tetragonal ordered MgMnSi0.75Ge0.25 (space group I4mm, no. 107) (+1.5% [110] uniaxial strain) was studied in PBEsol (remark: not the ground state), where its volume equals 15.3 Å³ per atom. 2H-elemental silver (biaxially strained by -2% in the (11-20) plane) was studied in EAM (force field), where its volume equals 16.8 Å³ per atom. As measured, unstrained Ag (P63/mmc) has a volume of 17.81 Å³/atom (diffraction). Within HSE06, KAgTe (space group P-62m) is found to have a volume of 28.8 Å³ per atom. Within PBEsol, monoclinic K2CdPbO4 (space group P2/m, no. 10) is found to have a volume of 15.3 Å³ per atom.